Simulation summary

FeTi2O5 [Cmcm], (001) surface, 5.0 Å film / HLE16 / ionization energy 5.86 eV
InGa4NAs4 [R3m], (11-20) surface, 7.8 Å film / optB86b-vdW / ionization energy 5.23 eV
Bi1 In1 S1, Te(S) in a sheet, 1 in every 12 substituted / PBEsol+D3(BJ) / ionization energy 4.78 eV
Bi2In3SbTe9, sheet / DFT-PBEsol (remark: doubtful) / ionization energy 5.24 eV
monoclinic O3 Sr1 Tc1 [C2/m], (1 1 0) surface plane, film 10.4 angstroms in thickness / r2SCAN+D3(BJ)-ATM / ionization energy 3.77 eV
monoclinic Ag2 Ba1 Se2 Si1 Te2 [C2], (1 0 0) surface plane, film 11.0 angstroms in thickness / TASK (remark: doubtful: the cells may differ in a second way, such as a distortion that only some of them made, so their differences needn't come from the stated change) / ionization energy 5.20 eV
tetragonal Al3 Ga2 Sb5 [I-4m2], (1 0 0) surface plane, film 4.3 angstroms in thickness / DFT (r2SCAN) / ionization energy 5.26 eV
LuScO3 [P63/mmc], (11-20) surface, 7.0 Å film / DFT (r2SCAN) / ionization energy 5.02 eV
tetragonal Cs3 F1 H2 [I4/mmm], (1 1 0) surface plane, film 12.2 angstroms in thickness / TM / ionization energy 3.13 eV
Mg2Zn3S4Se [Cm], (010) surface, 5.9 Å film / HISS+SOC / ionization energy 6.99 eV
tetragonal Al2 Ca1 Se4 [I422], (1 0 0) surface plane, film 7.4 angstroms in thickness / SCAN / ionization energy 6.50 eV
monoclinic Hg1 Pb2 S5 Sn2 [Cm], (0 1 0) surface plane, film 8.3 angstroms in thickness / DFT (r2SCAN) / ionization energy 4.77 eV
trigonal As2 K2 Pb1 Sn1 [P3m1], (11-20) surface plane, film 4.2 angstroms in thickness / DFT-PBEsol / ionization energy 3.49 eV
C2N2H5Cl [Cmc21], sheet, 2 layers / rVV10 (remark: doubtful) / ionization energy 7.35 eV
rhombohedral H3 Li1 Mg1 [R-3], (11-20) surface plane, film 5.0 angstroms in thickness / rMGGAC / ionization energy 5.18 eV
Al5P2AsSb2 [Imm2], (100) surface, 6.1 Å film / MS2 / ionization energy 5.36 eV
monoclinic I2 Sn1 [C2/m], ultrathin sheet, number of layers: 1 / r2SCAN+rVV10 / ionization energy 6.03 eV [expt.: I2 Sn1 (C2/m): ionisation energy = 5.64 eV (film, UPS)]
MnTeMoO6, N substituting for O (3-fold site) in a sheet, 1 in 24 / HSE03 (remark: not the ground state; doubtful) / ionization energy 6.67 eV
Hf4S7Se [Cm], sheet, 1 layer / HSE06+D3(BJ) / ionization energy 6.78 eV
Cd4HgSe2Te3 [R3m], (010) surface, 6.7 Å film / DFT-PBEsol / ionization energy 5.29 eV
orthorhombic Ba5 S1 Se4 [Immm], (1 0 0) surface plane, film 6.9 angstroms in thickness / GAM / ionization energy 3.47 eV
orthorhombic Br3 K1 Sn1 [Cmcm], (1 0 0) surface plane, film 8.6 angstroms in thickness / DFT (r2SCAN) / ionization energy 5.11 eV
trigonal Al2 Ga3 In1 N6 [P31m], (10-10) surface plane, film 9.6 angstroms in thickness / N12-SX / ionization energy 6.55 eV
monoclinic Ga1 Se1 [C2/m], ultrathin sheet, number of layers: 2 / r2SCAN+D3(BJ) / ionization energy 5.73 eV [expt.: Ga1 Se1 (P-6m2): ionisation energy = 5.4 eV (ultraviolet photoemission in ultrahigh vacuum)]